GGA-PBEsol gives Mg2Co3Pt3C2 (space group P-4m2) an energy of formation of -0.1 eV per atom.
r2SCAN+D3(BJ) gives SnReS3Se (space group P3m1) a volume of 21 Å³ per atom.
GGA-PBE gives SrGaNO2 (space group P4/mmm) a density of states within about 0.2 eV of the Fermi level of 1.054 states/eV per atom.
GGA-PBEsol gives PdAuAg6 (space group P4/mmm) (-2% axial strain in the [001] direction) a volume of 16 Å³ per atom.
GGA-PBE predicts that TaWMo2P4 (space group Pmm2) has a density of states within about 0.4 eV of the Fermi level of 0.447 states/eV per atom.
GGA-PBE predicts that NbRe (space group Cmmm) has a lowest optical phonon at the zone centre (negative if imaginary) of 147.9 cm⁻¹.
GGA-PBE gives TaRuCoPt (space group P4mm) an energy of formation of -0.2 eV per atom.
optB86b-vdW gives B1 NbC a density of states within about 0.2 eV of the Fermi level of 0.370 states/eV per atom and a mean Fermi velocity of 8.024 10⁵ m/s.
GGA-PBEsol predicts that CrMoO6 (space group Imma) (external pressure of 4.5 GPa) has a volume of 13 Å³ per atom.
PBE+D3(BJ) gives SbTaAs2Cl2 (space group P-6m2) an energy of formation of -0.2 eV per atom.
GGA-PBE gives ordered Ga0.5Al0.25In0.25As0.75Sb0.25 (space group Pmm2) ((010)-plane biaxial strain: -3%) a density of states within about 0.2 eV of the Fermi level of 0.030 states/eV per atom.
r2SCAN+D4 gives Li2Br3 (space group R-3c) (external pressure of 6 GPa) a density of states within about 0.2 eV of the Fermi level of 0.864 states/eV per atom.
AM05 predicts that SrNbO3 (space group Cmcm) (remark: doubtful: it includes the strain energy of another functional's geometry) has an energy relative to the Pm-3m structure of 122.9 meV/atom.
r2SCAN+rVV10 gives MgCo2O4 (space group Pmmn) ((100)-plane biaxial strain: -2.4%) a calculated band gap of 1.4 eV.
GGA-PBE predicts that 4H-Ge (P63/mmc before relaxation) has a bulk modulus of 59 GPa. In the lab, Ge (diamond, Fd-3m) shows a bulk modulus of 75 GPa (300 K).
PET-OMAD-S (machine-learned potential) predicts that Mg2Cd4Se3Te3 (space group P3m1) has an energy of formation of -0.6 eV per atom.
GGA-PBE predicts that PtCoO2 delafossite ((0001)-plane biaxial strain: -1.5%) has a mean Fermi velocity of 5.351 10⁵ m/s, an energy relative to the unstrained cell of 6.702 meV/atom and a mean in-plane stress, positive in tension of -6.595 GPa.
MACE-MPA-0 (machine-learned potential) gives Na2BiSbO6 (space group R3) an elastic constant C44 of 57.59 GPa, a Poisson's ratio (Hill average) of 0.283, a longitudinal speed of sound in a polycrystal of 5.488 km/s, a transverse speed of sound in a polycrystal of 3.019 km/s and an elastic Debye temperature of 427.6 K.
GGA-PBE gives ordered Ga0.5Al0.5As0.5Sb0.5 (space group Pmm2) ((001)-plane biaxial strain: -2%) (remark: without LO-TO splitting) a top optical phonon of 345 cm⁻¹.
PBE0 gives Hg3S2Se (space group P3m1) a calculated smallest direct gap of 0.640 eV.
MACE-MPA-0 (machine-learned potential) predicts that Hf4WC5 (space group R-3m) ((0001)-plane biaxial strain: +0.5%) has an energy relative to the unstrained cell of 1.127 meV/atom and a mean in-plane stress, positive in tension of 2.981 GPa.
MACE-MPA-0 (machine-learned potential) gives ordered ScIn0.5Al0.5O3 (space group R3) (external pressure of 2 GPa) a volume of 11 Å³ per atom.
RPBE predicts that Sn3N4 (space group I-43d) (remark: doubtful) has a hole mass (harmonic mean over directions) of 2.563 m_e.
HSE06@PBE predicts that rock-salt BaSe (space group Fm-3m) has a calculated band gap of 2.7 eV. When it is measured, the band gap is 3.58 eV.
MACE-MPA-0 (machine-learned potential) predicts that ordered Sc0.5In0.5N (space group R-3m) has an energy of formation of -0.8 eV per atom.
GGA-PBEsol gives Ta3WC4 (space group R-3m) (-1% uniaxial strain along [0001]) a mean transverse strain of 0.293 %.
GGA-PBE gives C (space group R-3) a static permittivity of 7. In experiments on C (diamond, Fd-3m), the static permittivity is 5.5.
DFT-LDA gives B2O3 (space group R-3c) (+3% biaxial strain in the (0001) plane, other dimensions held) a calculated band gap of 3.9 eV. As measured, unstrained B2O3 (phase not stated) has a band gap of 9.0 eV.
DFT-LDA predicts that Ti2NbS2Se4 (space group P3m1) (remark: doubtful: it includes the strain energy of another functional's geometry) has an energy of formation of -1.2 eV per atom.
MACE-MPA-0+D3(BJ) (machine-learned potential) predicts that ZrGeO4 (space group P-421m) has a lowest optical phonon at the zone centre (negative if imaginary) of 94.29 cm⁻¹.
GGA-PBE gives IrNi4Si10 (space group Immm) an energy of formation of -0.4 eV per atom.
r²SCAN predicts that KMnPO4 (space group P-1) has a net moment of 0.0 μB per atom.